DFT results

According to LDA, Ag2Hg2TiS4 (I-42m) has an E_form of -0.31 eV per atom. At the PBEsol level, ZrRh2Ga (Fm-3m) shows a mean atomic volume of 15.3 A^3/atom. According to LDA, ZnAl2C (R-3m) has a near-Fermi-level density of states (DOS, window half-width ≈ 0.2 eV) of 0.253 states/eV per atom and a mean Fermi speed of 5.765 10⁵ m/s. According to MACE-MPA-0+D3(BJ) (machine-learned potential), orthorhombic SiS2 (Ibam) (-1% uniaxial strain along [001]) has a mean atomic volume of 24.0 A^3/atom. When unstrained SiS2 (Ibam) is measured, the volume is 24.65 Å³/atom (diffraction). At the r2SCAN level, BeHg2Zn2S5 (C2221) shows a mh* (harmonic average over directions) of 0.393 mₑ. According to BEEF-vdW, ZrNb2Si2C5 (P3m1) (P3m1 order with 10% unlike pairs) (remark: doubtful: it includes the strain energy of another functional's geometry) has an E_form of -0.01 eV per atom. According to LDA, CaPb2 (R-3m) has a second-order elastic constant C13 of 27.93 GPa, a second-order elastic constant C33 of 65.23 GPa, a second-order elastic constant C44 of 29.60 GPa, a Voigt-Reuss-Hill Poisson ratio ν_VRH of 0.266, a longitudinal sound velocity vl (polycrystalline) of 2.937 km/s and a speed of sound (shear waves, polycrystal) of 1.659 km/s. According to rev-vdW-DF2, ScGaCl6 (C2) has an electron effective mass of 1.26 mₑ. According to rev-vdW-DF2, Ca2TeSeS2 (Pmm2) has a near-Fermi-level density of states (DOS, window half-width ≈ 0.2 eV) of 0.336 states/eV per atom. At the r²SCANh level, 4H-germanium shows a computed direct band gap of 0.708 eV and a 50th-percentile optical transition energy of 3.990 eV. According to PBEsol, SrTa2As2O11 (Cm) (remark: doubtful) has a mh* (harmonic average over directions) of 2.155 mₑ. According to HSE06, strontium monoxide (P63/mmc) has a mean atomic volume of 17.0 A^3/atom. In experiments on SrO (Fm-3m), the volume is 14.99 Å³/atom (diffraction). According to rMS-RPBEl, YZrN2 (P4/mmm) has a near-Fermi-level density of states (DOS, window half-width ≈ 0.2 eV) of 0.226 states/eV per atom and a mean Fermi speed of 8.883 10⁵ m/s. At the PBEsol+D3(BJ) level, SO2 (Aea2) (+2% uniaxial strain along [010], other dimensions held) shows a computed direct band gap of 2.756 eV. According to HSE06, Fe3CuPtNi7 (Pmmm) has a near-Fermi-level density of states (DOS, window half-width ≈ 0.4 eV) of 0.263 states/eV per atom, a spin polarization near EF of -28.38 % and a largest local spin magnetic moment μ_spin of 3.580 μB. According to PBEsol, CaAsF (Cmcm) (remark: without LO-TO splitting) has a highest Γ-point phonon frequency of 333 1/cm. According to MACE-MPA-0 (machine-learned potential), KLiInAs (R3m) has a G_VRH of 10.65 GPa, an E_Hill of 27.31 GPa, a second-order elastic constant C11 of 46.51 GPa, a second-order elastic constant C12 of 18.17 GPa, a second-order elastic constant C13 of 8.28 GPa and a second-order elastic constant C33 of 31.82 GPa. According to MACE-MPA-0 (machine-learned potential), Zr4Pd7Ge6 (Im-3m) (remark: without LO-TO splitting) has a highest Γ-point phonon frequency of 209 1/cm. At the rVV10 level, PbAuF5 (P-1) (remark: doubtful) shows an electron effective mass of 0.73 mₑ. At the HSE06 level, ScGa3C3 (P63/mmc) shows an electron effective mass of 0.46 mₑ. According to MACE-MPA-0 (machine-learned potential), Zn2GaAl3O8 (Cm) (remark: without LO-TO splitting) has a highest Γ-point phonon frequency of 721 1/cm. According to MS2, HfGaB4 (Immm) has a near-Fermi-level density of states (DOS, window half-width ≈ 0.2 eV) of 0.162 states/eV per atom. According to LDA, SrCaAu2Ga2 (P-3m1) (-1% [0001] uniaxial strain) (remark: doubtful: the k-mesh, or the interpolation on it, may be too coarse) has a near-Fermi-level density of states (DOS, window half-width ≈ 0.2 eV) of 0.573 states/eV per atom. According to PBEsol, FeCoPdMn (I-4m2) has a ρ of 9.502 g/cm³, an average nearest-neighbor distance ⟨dNN⟩ of 2.563 Å, a unit cell dimension a of 3.676 Å, a lattice parameter c of 7.143 Å and a mean Co-site bond distance (CN = 12) of 2.575 Å. According to r2SCAN, K2CeAg2S4 (C2/m) has a minimum first-shell coordination distance d_min of Ce of 2.763 Å and a maximum first-shell bond length around cerium of 2.789 Å. According to PBEsol, MoZr5N5 (C2/m) (on the lattice of HfZr5N5) has a near-Fermi-level density of states (DOS, window half-width ≈ 0.4 eV) of 0.517 states/eV per atom. According to r²SCAN+D3(BJ), C5H7Cl2N5 (Pnma) has a mh* (harmonic average over directions) of 1.794 mₑ. At the PBEsol level, Mn3FePt4 (P4/mmm) (remark: not the ground state) shows a speed of sound (shear waves, polycrystal) of 2.236 km/s and an elastic Debye temperature θD of 308.5 K. According to r2SCAN, Cd3Y4Fe2 (P2/m) (using the Mg3Y4Fe2 cell parameters) has a near-Fermi-level density of states (DOS, window half-width ≈ 0.2 eV) of 0.727 states/eV per atom, a spin polarization near EF of -10.30 %, a G_VRH of 23.08 GPa, an E_Hill of 58.89 GPa, a largest local spin magnetic moment μ_spin of 2.397 μB and a Voigt-Reuss-Hill Poisson ratio ν_VRH of 0.276. At the HSE06 level, KTaO2 (P63/mmc) shows a computed direct band gap of 1.950 eV. At the rigid-ion Morse (force field) level, MgZnO2 (C2/m) (-1.5% (001) biaxial strain) shows a mean atomic volume of 9.1 A^3/atom. At the PBEsol level, BaYbCu2Se2F2 (P4mm) shows a spectral reflectance at 589 nm of 24.24 %, an index of refraction at 589 nm of 2.920, an optical constant k at λ = 589 nm of 0.226, an index of refraction at 193 nm of 2.586 and an optical constant k at λ = 193 nm of 1.935.